DFT results

stannic selenide, free-standing 2D crystal; DFT (PBE); calculated minimum direct band gap: 1.098 eV
ordered MgS0.6Se0.4 in R3m, No. 160; DFT (PBEsol); calculated minimum direct band gap: 2.559 eV
lead zirconate titanate 50/50 in P4/mmm, No. 123, on the lattice of Ca2ZrTiO6; DFT (PBEsol); calculated minimum direct band gap: 1.624 eV
SiO2 in C2221, -4.5% biaxial strain in the (100) plane; HSE06 hybrid DFT; calculated minimum direct band gap: 7.678 eV; vs measured: unstrained SiO2 (P42/mnm): optical gap 8.75 eV (single crystal, 290 K, optical absorption threshold)